DFT results

crystal & space group & system & theory & remark & result & experiment \\
\hline
AlBN₂(11-20) & R3m & 8.5 Å thick layer & DFT (PBEsol) & - & surface formation energy 1.31 J/m2 & - \\
Ge₃C & P-4m2 & gallium-on-germanium substitution (Ga_{Ge}) (site 2 of 4), doped with 16.7% gallium & LAK & - & density of electronic states g(E) within roughly 0.4 eV on either side of the Fermi level 0.132 states/eV per atom & - \\
HfSi2 & Fddd & (100) surface, 6.3 Å film & DFT (PBE) & - & surface formation energy 2.02 J/m2 & - \\
FeCoB₂(010) & Pmc2₁ & 7.8 Å thick layer & DFT (PBEsol) & - & density of electronic states g(E) within roughly 0.2 eV on either side of the Fermi level 0.776 states/eV per atom; spin polarization near the Fermi level -27.01 %; max. atomic spin moment m_s 1.967 μB & - \\
wurtzite CuH(10-10) & - & 9.8 Å thick layer & DFT (PBEsol) & - & vertical distance between the film's topmost and bottommost nuclei 8.520 Å; shortest interatomic contact 1.647 Å & - \\
Sc₂AlAs₃(001) & Immm & 17.2 Å thick layer & DFT (PBEsol) & - & WF 4.19 eV & - \\
ZrTiO4 & Pmn21 & (100) surface, 3.9 Å film & DFT (PBEsol) & - & surface formation energy 0.44 J/m2 & - \\
RuCu₂Al₆ & Cmmm & - & DFT (PBE) & - & density of electronic states g(E) within roughly 0.4 eV on either side of the Fermi level 0.448 states/eV per atom & - \\
BiSb₃Se₃Te₃ & Cm & two-dimensional crystal, 1L & PBE+D3(BJ) & - & average nearest-neighbor distance ⟨d_NN⟩ 2.881 Å; geometric thickness (center to center of the outermost atoms) 7.616 Å; length of lattice vector a 4.150 Å; unit-cell edge length b 7.148 Å & - \\
Ga & Cmce & (010) surface, 11.6 Å film & PBE+D3(BJ) & - & WF 4.35 eV & Ga (Cmce): work function 4.2 eV \\
ZrTiN2 & R-3m & - & r2SCAN meta-GGA & - & density of electronic states g(E) within roughly 0.2 eV on either side of the Fermi level 0.393 states/eV per atom; average band velocity magnitude at E_F 6.804 10⁵ m/s & - \\
CsTlI₂(10-10) & P-3m1 & 9.0 Å thick layer & HSE06@PBE & - & E_vac − E_CBM 2.33 eV & - \\
WAs₂ & C2/m & neutral tungsten-site vacancy (V_{W}), 36-site supercell & DFT (PBEsol) & - & density of electronic states g(E) within roughly 0.4 eV on either side of the Fermi level 0.404 states/eV per atom & - \\
ordered Ge₁.₅Si₁.₅N₄ & Pm & - & DFT (PBE) & - & theoretical widest band gap in the vicinity of the Fermi level 3.086 eV; theoretical highest occupied to lowest unoccupied eigenvalue gap 3.086 eV & - \\
PbSO₃ & P2₁/m & - & DFT (PBE) & - & formation energy -1.28 eV/atom & PbSO3 (phase not stated): formation enthalpy -669.9 kJ/mol (298 K) \\
ordered GaTe₀.₅Se₀.₅ & - & two-dimensional crystal & r2SCAN meta-GGA & doubtful & E_vac − E_CBM 3.67 eV & - \\
Hf₄Al₂CN(11-20) & P-3m1 & 6.4 Å thick layer & DFT (PBEsol) & - & density of electronic states g(E) within roughly 0.2 eV on either side of the Fermi level 0.575 states/eV per atom & - \\
Cd₂PI(11-20) & P3m1 & 8.7 Å thick layer & DFT (PBEsol) & - & valence band maximum below the vacuum level 5.29 eV & - \\
SrCu₂Ge₂(100) & I4/mmm & 6.3 Å thick layer & DFT (PBE) & doubtful & density of electronic states g(E) within roughly 0.2 eV on either side of the Fermi level 0.519 states/eV per atom & - \\
MnCu(11-20) & R-3m & 6.4 Å thick layer & DFT (PBE) & not the ground state & density of electronic states g(E) within roughly 0.2 eV on either side of the Fermi level 0.782 states/eV per atom; spin polarization near the Fermi level -55.01 %; max. atomic spin moment m_s 3.888 μB & - \\
ordered FeTe₀.₅S₁.₅ & Pm & - & DFT (PBEsol) & doubtful: the gap is so narrow that the bands may be inverted & directionally averaged hole effective mass (harmonic mean) 0.668 m0 & - \\
Ga2AlP2Sb & P3m1 & - & DFT (PBE) & - & theoretical highest occupied to lowest unoccupied eigenvalue gap 0.000 eV & - \\
ordered Zr₀.₂Ti₀.₈N & I4/m & - & PET-OMat-S (machine-learned potential) & without LO-TO splitting & top zone-centre optical mode 591 cm-1 & - \\
ordered Sn₀.₅Si₀.₅O₂ & Cmmm & fluorine-on-oxygen substitution (F_{O}) (next to 1 Si), 12.5% F doping, +0.8% biaxial strain in the (001) plane ({001} in the parent tetragonal cell) & r2SCAN+D3(BJ) & - & theoretical widest band gap in the vicinity of the Fermi level 1.049 eV; theoretical highest occupied to lowest unoccupied eigenvalue gap 0.000 eV & - \\